Computed values

- rhombohedral calcium zirconate (R3c): r2SCAN volume 13.2 Å³ per atom; vs experimental value: CaZrO3 (Pm-3m): volume 12.99 Å³/atom (diffraction)
- monoclinic Cs2F6LuTl (P21/c): r2SCAN density 5.79 g/cm³, energy above competing phases 2 meV/atom, cohesive energy 4.64 eV/atom
- tetragonal Br6TeTl2 (P4/mnc): r2SCAN+rVV10 density 5.79 g/cm³, energy above competing phases -37 meV/atom, cohesive energy 2.47 eV/atom
- YbLu2Te4 (Cm): r2SCAN+rVV10 density 7.67 g/cm³, cohesive energy 4.66 eV/atom, states at Fermi level 0.447 per eV per atom
- monoclinic Gd2NiSi2 (C2/m): r2SCAN calculated band gap 0.00 eV
- tetragonal Cs2S5Si2 (I-42m): r2SCAN+rVV10 density 2.92 g/cm³, energy above competing phases 30 meV/atom, cohesive energy 4.13 eV/atom
- cubic phosphorus pentachloride (P-43m): rev-vdW-DF2 density 1.94 g/cm³; vs experimental value: PCl5 (P4/n): density 2.114 g/cm³ (single crystal, 298 K)
- orthorhombic Ge3MnRe (Pnc2): r2SCAN calculated band gap 0.00 eV